Simulation summary

Cs2LiMnI6 in P-3m1
functional: DFT (PBEsol)
density of states within about 0.2 eV of the Fermi level: 0.255 states/eV per atom
spin polarisation near the Fermi level: 99.99 %
largest spin moment on one atom: 3.831 μB

NiAg3Cu4 in Pmm2
functional: DFT-LDA
remark: doubtful: it includes the strain energy of another functional's geometry
energy of formation: 0.1 eV per atom

Sc2NiGa in P4/mmm
functional: MS-B86bl
energy of formation: -0.6 eV per atom

L10 FeNi in P4/mmm, at 4 GPa
functional: WC
net moment: 1.5 μB per atom
measured: Fe0.5Ni0.5 (alloy, Fm-3m) at ambient pressure: saturation moment per atom = 1.56 μB (single crystal, 300 K, disordered, volume magnetization)

Os2BC3 in Fmm2
functional: r2SCAN meta-GGA
density of states within about 0.4 eV of the Fermi level: 0.355 states/eV per atom
shear modulus (Hill average): 122.8 GPa
Young's modulus (Hill average): 316.7 GPa
Poisson's ratio (Hill average): 0.289
longitudinal speed of sound in a polycrystal: 5.890 km/s
transverse speed of sound in a polycrystal: 3.206 km/s

C18H10Cl2N2O4 in P21/c, external pressure of 1.5 GPa
functional: r²SCAN+D3(BJ)
volume: 9 Å³ per atom
measured: C18H10Cl2N2O4 (P21/c) at ambient pressure: volume = 10.73 Å³/atom (305 K, diffraction)

MnSnS3 in P21/m, ferromagnetic configuration
functional: HSE06 hybrid DFT
theoretical band gap: 0.0 eV

VSSe in Cm
functional: PBEsol+DMFT
largest lasting moment of a d shell in the paramagnet: 0.511 μB
largest instantaneous moment of a d shell: 1.838 μB
mass enhancement of the quasiparticles: 1.508

CoSnAl2 in Cmcm
functional: HSE03
volume: 16 Å³ per atom

TiNb3C4 in Pmm2, fixed TiNb3B4 cell
functional: DFT-LDA
density of states within about 0.2 eV of the Fermi level: 0.490 states/eV per atom

AgAlSnTe4 in I-4
functional: DFT (PBEsol)
volume: 32 Å³ per atom

KBiSTe in R3m, 50% unlike-species pairs, R3m ordering
functional: HSE06 hybrid DFT
energy relative to the R3m order with 33% unlike pairs: 20.30 meV/atom

1T-PtS2, +3% biaxial strain parallel to (10-10)
functional: DSH
theoretical smallest direct gap: 1.508 eV

Fe5Ga2Si in I4/mmm
functional: r2SCAN meta-GGA
density of states within about 0.2 eV of the Fermi level: 0.961 states/eV per atom
spin polarisation near the Fermi level: -50.76 %
largest spin moment on one atom: 2.561 μB

LiSn2Cl5 in P1, +3% equibiaxial strain in (001), other strain components zero
functional: HSE06 hybrid DFT
theoretical smallest direct gap: 3.566 eV

ordered InAs0.25Sb0.75 in Pc
functional: r2SCAN meta-GGA
volume: 33 Å³ per atom